| Crystal | Symmetry | Case | Theory | Remark | Highest Γ-point phonon frequency [cm^-1] | experiment |
|---|---|---|---|---|---|---|
| Co1 Ni1 O6 Ti2 | R3, #146 | - | MACE-MPA-0 (machine-learned potential) | without LO-TO splitting | 673 | - |
| Nb1 O6 Pb1 Ti2 | R32, #155 | - | SevenNet-0 (machine-learned potential) | without LO-TO splitting | 583 | - |
| Al2 N1 P1 | R3m, #160 | - | PBE+D3(BJ) | without LO-TO splitting | 646 | - |
| Bi1 Ge1 Mg1 N1 | P3m1, #156 | - | PBEsol | without LO-TO splitting | 625 | - |
| MnFe2Ni9 | P4/mmm | - | MACE-MPA-0 (machine-learned potential) | without LO-TO splitting | 268 | - |
| tin | P6$_3$/mmc, #194 | - | PBEsol | without LO-TO splitting | 188 | Sn (beta-Sn, body-centred tetragonal, I41/amd): highest zone-centre phonon = 125.1 cm⁻¹ (300 K, Raman scattering) |
| Ag1 Cu2 Sb1 | P3m1, #156 | - | PET-MAD-S 1.6 (machine-learned potential) | without LO-TO splitting | 209 | - |
| Pd3AgCuIn | P3m1 | - | MACE-MPA-0 (machine-learned potential) | without LO-TO splitting | 181 | - |
| Ga1 Sb1 Se2 Te1 | R3m, #160 | - | PBE+D3(BJ) | without LO-TO splitting | 205 | - |
| cubic perovskite cesium lead fluoride | - | uniaxially strained by +0.5% along [001] | PBEsol | without LO-TO splitting | 162 | - |
| Hg1 Pb1 Te2 | P4/mmm, #123 | - | PET-MAD-S 1.6 (machine-learned potential) | without LO-TO splitting | 91 | - |
| Cu2 In1 K1 O4 | Amm2, #38 | - | SevenNet-0 (machine-learned potential) | without LO-TO splitting | 602 | - |
| Si1 Ta2 Ti3 | P6$_3$/mmc, #194 | - | PET-OMat-S (machine-learned potential) | doubtful: it relaxed to a cell whose proportions differ from the given one's by over 8%; without LO-TO splitting | 451 | - |
| gallium selenide | - | 2D sheet | PBEsol | without LO-TO splitting | 306 | - |
| Sn3SiO8 | R-3 | - | PBEsol | without LO-TO splitting | 691 | - |
| Au2Ga2SeTe3 | Fmm2 | - | PET-OMat-S (machine-learned potential) | without LO-TO splitting | 269 | - |
| rock-salt LiCl | Fm-3m | +1% biaxial strain in the (111) plane | LDA | without LO-TO splitting | 220 | LiCl (Fm-3m): highest zone-centre phonon = 201 cm⁻¹ (film, far-infrared transmission) |
| 2H-gold | - | - | PBEsol | without LO-TO splitting | 146 | - |
| Al1 As2 In2 P5 | R3m, #160 | - | PET-OMat-S (machine-learned potential) | without LO-TO splitting | 398 | - |
| ordered Ga$_{0.5}$Al$_{0.5}$Sb | P$\bar{4}$m2, #115 | - | r2SCAN | without LO-TO splitting | 328 | - |
| tantalum phosphide | P$\bar{6}$m2, #187 | same cell size and shape as MoP | PBEsol | without LO-TO splitting | 428 | unstrained TaP (I41md): highest zone-centre phonon = 411 cm⁻¹ (single crystal, Raman at room temperature) |
| Se6 Sr2 Ti1 Zr1 | P4/mmm, #123 | - | MACE-MPA-0 (machine-learned potential) | without LO-TO splitting | 226 | - |
| Al1 In1 O3 | R$\bar{3}$c, #167 | - | PBEsol | without LO-TO splitting | 703 | - |
| cubic CsO$_4$Cl | F$\bar{4}$3m, #216 | - | revPBE | without LO-TO splitting | 996 | - |